{"compound": "Ni3Hf", "space_group": "R-3m, rhombohedral", "method": "r2SCAN meta-GGA", "enthalpy of formation [eV/atom]": -0.50, "expt.": "Ni3Hf (P63/mmc): formation enthalpy -200 kJ/mol"}
{"compound": "Cs2RbAlAs2", "space_group": "Ibam", "method": "r²SCAN+rVV10", "enthalpy of formation [eV/atom]": -0.68}
{"compound": "CaEuReH6", "space_group": "F-43m", "method": "r2SCAN meta-GGA", "enthalpy of formation [eV/atom]": -0.52}
{"compound": "SnCa3S4", "space_group": "P4/mmm, tetragonal", "method": "r2SCAN meta-GGA", "enthalpy of formation [eV/atom]": -1.93}
{"compound": "LaSbS3", "space_group": "Pnma, orthorhombic", "method": "r2SCAN meta-GGA", "enthalpy of formation [eV/atom]": -1.37}
{"compound": "SnInPtCa", "space_group": "Cmc21, orthorhombic", "method": "r2SCAN meta-GGA", "enthalpy of formation [eV/atom]": -0.82}
{"compound": "ordered Ba1.5Ca0.5SbO3", "space_group": "P-3m1, trigonal", "method": "r2SCAN meta-GGA", "enthalpy of formation [eV/atom]": -2.39}
{"compound": "KRb3Cs2Br6", "space_group": "C2/m, monoclinic", "method": "r²SCAN+rVV10", "enthalpy of formation [eV/atom]": -1.98}
{"compound": "AlAu8Mn2", "space_group": "C2/m, monoclinic", "method": "r2SCAN meta-GGA", "enthalpy of formation [eV/atom]": -0.23}
{"compound": "bcc Nd", "space_group": "Im-3m", "method": "r2SCAN meta-GGA", "enthalpy of formation [eV/atom]": 0.11}
{"compound": "Ir2Ba3O7", "space_group": "I4/mmm, tetragonal", "method": "r2SCAN meta-GGA", "enthalpy of formation [eV/atom]": -1.97}
{"compound": "AlFeY", "space_group": "Imma, orthorhombic", "method": "r2SCAN meta-GGA", "enthalpy of formation [eV/atom]": -0.27}
{"compound": "C24H24N2O12", "space_group": "P-1", "method": "r²SCAN+rVV10", "enthalpy of formation [eV/atom]": -0.45}
{"compound": "ZnCu2Pt", "space_group": "I-4m2, tetragonal", "method": "r2SCAN meta-GGA", "enthalpy of formation [eV/atom]": -0.31}
{"compound": "CsBa(O2)2", "space_group": "I41/amd", "method": "r2SCAN meta-GGA", "enthalpy of formation [eV/atom]": -1.46}
{"compound": "CrIn2F4", "space_group": "P2/m, monoclinic", "method": "r²SCAN+U+rVV10", "enthalpy of formation [eV/atom]": -2.12}
{"compound": "IrNaF6", "space_group": "C2/m, monoclinic", "method": "r2SCAN meta-GGA", "enthalpy of formation [eV/atom]": -2.07}
{"compound": "CuKRbBr4", "space_group": "P21/m, monoclinic", "method": "r²SCAN+rVV10", "enthalpy of formation [eV/atom]": -1.30}
{"compound": "YLa2Te3", "space_group": "Immm, orthorhombic", "method": "r²SCAN+rVV10", "enthalpy of formation [eV/atom]": -1.74}
{"compound": "GaRhRuSc", "space_group": "Pmmm, orthorhombic", "method": "r2SCAN meta-GGA", "enthalpy of formation [eV/atom]": -0.79}
{"compound": "CoTa4Si", "space_group": "P4/mcc, tetragonal", "method": "r2SCAN meta-GGA", "enthalpy of formation [eV/atom]": -0.41}
{"compound": "Pu3CrK2O12", "space_group": "Cm, monoclinic", "method": "r²SCAN+U", "enthalpy of formation [eV/atom]": -2.39}
{"compound": "Sc4IrZn2Al", "space_group": "R-3m", "method": "r2SCAN meta-GGA", "enthalpy of formation [eV/atom]": -0.64}
{"compound": "Bi2RhMg", "space_group": "P-3m1, trigonal", "method": "r2SCAN meta-GGA", "enthalpy of formation [eV/atom]": -0.28}